We ran GGA-PBEsol on K<sub>2</sub>Mg<sub>3</sub>SiP<sub>4</sub> [C222, #21] and found that its calculated bandgap is 1.22 eV. When In<sub>3</sub>BP<sub>3</sub>Sb [P3m1, #156] (in the Ga<sub>3</sub>BP<sub>3</sub>Sb lattice) is calculated with LDA, the calculated bandgap is 0.00 eV. We ran HSE on AgGaO<sub>2</sub> [I-42d, #122] and found that its calculated bandgap is 1.61 eV. When AgGaO2 (R-3m) is measured, the optical gap is 2.38 eV (optical onset). When NaSbSe2 [R-3m] is calculated with WC, the calculated bandgap is 0.58 eV. As measured, NaSbSe2 (Fm-3m) has a band gap of 1.3 eV (298 K, approximate). When Hf2SnSSe5 [P3m1] is calculated with GLLB-SC, the calculated bandgap is 1.04 eV. We ran HSE03 on La<sub>4</sub>Ir<sub>4</sub>NiPd [C2/m, #12] and found that its calculated bandgap is 0.00 eV. When ZrTa<sub>3</sub>Si<sub>4</sub>Te<sub>4</sub> [I4mm, #107] is calculated with HSE12s, the calculated bandgap is 0.00 eV. When NaLa<sub>2</sub>TaO<sub>6</sub> [P2<sub>1</sub>/c, #14] (+3% strain along the [100] axis, no transverse cell relaxation) is calculated with HSE, the calculated bandgap is 5.69 eV. When Ti<sub>2</sub>MnTl [P4/mmm, #123] is calculated with WC, the calculated bandgap is 0.00 eV. We ran HSE on ScInZnSe3 [Cmcm] and found that its calculated bandgap is 1.84 eV. We ran TASK on TlTaF6 [R-3m] and found that its calculated bandgap is 6.51 eV. When Cs<sub>2</sub>SnBrCl<sub>3</sub>I<sub>2</sub> [Fmm2, #42] (biaxial ε<sub>∥</sub> = +1%, (100) plane) is calculated with HSE, the calculated bandgap is 1.89 eV.